DFT results

revPBE predicts that GdYN2 (P-6m2) has a net magnetization of 1.75 μ_B/atom.
r2SCAN predicts that PdCo (R-3m, #166) (-0.75% biaxial strain in the (0001) plane) (remark: not the ground state) has a net magnetization of 0.00 μ_B/atom. Experimentally, unstrained PdCo (Fm-3m) has a saturation moment per atom of 1.16 μB (extrapolated to 0 K and infinite field, magnetic induction).
r2SCAN gives orthorhombic CaMnO₃ (spins alternating (010) planes) a net magnetization of 0.00 μ_B/atom.
PBE gives Ba₃TaTi₂O₉ (P4/mmm, #123) (-4.5% uniaxial strain along [100]) a net magnetization of 0.00 μ_B/atom.
SCAN predicts that MnS2 (Fd-3m) has a net magnetization of 0.99 μ_B/atom.
r2SCAN gives FeCo₂Ni (P4/mmm, #123) a net magnetization of 1.76 μ_B/atom.
PW91 gives MnZnS₂ (Cm, #8) (+1.5% biaxial strain in the (010) plane, other dimensions held) a net magnetization of 0.00 μ_B/atom.
PBE gives Fe₂CoNi (P-6m2, #187) a net magnetization of 1.58 μ_B/atom.
PBEsol predicts that MnGa2PbO6 (R-3) (at 3 GPa) has a net magnetization of 0.30 μ_B/atom.
PBEsol predicts that tetragonal perovskite SrRuO₃ (I4/mcm, #140) (+1.5% uniaxial strain along [100], other dimensions held) has a net magnetization of 0.33 μ_B/atom. Experiment gives unstrained SrRuO3 (orthorhombic) a saturation moment per atom of 0.28 μB (low temperature).
LDA predicts that Mn₂AlB₂ MAB phase (Cmmm, #65) has a net magnetization of 0.14 μ_B/atom.
PBE+U gives LiCu2VF7 (C2/c) a net magnetization of 0.09 μ_B/atom.
PBE+U gives EuNi₅As₃ (Cmcm, #63) a net magnetization of 0.78 μ_B/atom. In the lab, it shows a saturation moment per atom of 0.81 μB (orthorhombic LaCo5P3-type, in a saturating field, isothermal magnetisation).
r2SCAN predicts that KCrSe2 (R-3m) has a net magnetization of 0.75 μ_B/atom. Experimentally, it has a saturation moment per atom of 0.6825 μB (in a saturating field, 2 K, vibrating-sample magnetometry).
r2SCAN gives MnFePt₃Ni₃ (P-4m2, #115) a net magnetization of 1.31 μ_B/atom.
PBEsol predicts that Cd3MnO4 (Pm-3m) (-4.5% uniaxial strain along [001]) has a net magnetization of 0.00 μ_B/atom.
PBE+U gives Sr3Fe2WO9 (P63/mmc) a net magnetization of 0.00 μ_B/atom.
MS2 gives VSnS₄ (Cmmm, #65) a net magnetization of 0.18 μ_B/atom.
PBE+U predicts that Fe₆GeO₈ (Cc, #9) has a net magnetization of 0.00 μ_B/atom.
HSE06 gives TiGaO₃ (R3c, #161) a net magnetization of 0.20 μ_B/atom.
PBEsol gives FeNi3B2 (Fmm2) (+1.5% biaxial strain in the (100) plane, other dimensions held) a net magnetization of 0.40 μ_B/atom.
WC gives MnZn (Pm-3m) (on the lattice of AgZn) a net magnetization of 1.74 μ_B/atom.
LDA predicts that Ni has a net magnetization of 0.61 μ_B/atom. In experiments on Ni (Fm-3m), the saturation moment per atom is 0.606 μB (at absolute zero).
r2SCAN predicts that Bi₂RuAlO₆ (P4/mmm, #123) (at 8 GPa) has a net magnetization of 0.12 μ_B/atom.